Crystal  Symmetry  Case  Method  Remark  Result  lab value
CuNiTiW  #99  -  DFT (r2SCAN)  doubtful: it includes the strain energy of another functional's geometry  formation energy 0.0 eV per atom  -
F₂O₂Pd  #2  v_F⁰ (site 2 of 2), 30-atom cell  r²SCAN+rVV10  -  net spin magnetisation per cell 1 μ_B; maximum local spin moment 0.164 μ_B  -
Ag₇Al₃  #2  -  EAM (force field)  without LO-TO splitting  highest optical phonon frequency at Γ 241 1/cm  -
ordered Na₀.₂₅Li₀.₇₅BC  #187  -  HSEsol  -  theoretical VBM–CBM gap 0.0 eV  -
Mg2InBi  Pmmn  -  PET-OMAD-S (machine-learned potential)  without LO-TO splitting  highest optical phonon frequency at Γ 181 1/cm  -
CuNb₂O₆  #2  (100) surface plane, 10.9 Å film  hybrid DFT (HSE06)  not the ground state  EA 4.2 eV  -
Au₃BiInSb  #38  -  hybrid DFT (HSE06)  doubtful: it includes the strain energy of another functional's geometry  formation energy -0.1 eV per atom  -
B₂FeW₂  #127  Ni_Fe, 1 in 6  DFT-PBEsol  -  ΔE_sub 0.1 eV  -
Ca2La2Ir8As7P  I4mm  -  DFT-PBEsol  -  average DOS within approximately ±0.4 eV of the Fermi level 0.486 states/eV per atom  -
ordered Rb₁.₅K₀.₅ZnSn  #6  -  hybrid DFT (HSE06)  -  volume per atom 39 A^3/atom  -
C15 Co₂Ti  #227  Pt_Co, 1 in 16  AM05  -  average DOS within approximately ±0.4 eV of the Fermi level 1.437 states/eV per atom  -
Mn2Fe5Co  I4/mmm  -  DFT (LDA)  -  average DOS within approximately ±0.4 eV of the Fermi level 1.388 states/eV per atom; degree of spin polarisation around E_F 23.57 %; maximum local spin moment 1.976 μ_B  -
ordered In₀.₇₅Ga₀.₂₅Se  #187  Sb_Se (site 1 of 4), 1 in 24  r²SCAN+D3(BJ)  -  ΔE_sub 1.6 eV  -
inverse Heusler CoFe₂Si  -  -  BEEF-vdW  -  magnetization M 1.2 μ_B/atom  saturation moment per atom 1.3 μB (polycrystal, 1.8 K, SQUID magnetometry)
ordered ZrBr₂.₅Cl₀.₅  #38  v_Zr⁰, 32-atom cell  rVV10  -  average DOS within approximately ±0.4 eV of the Fermi level 0.275 states/eV per atom  -
IrO₄Ru  #109  -  DFT (r2SCAN)  -  bulk modulus B_0 293 GPa  -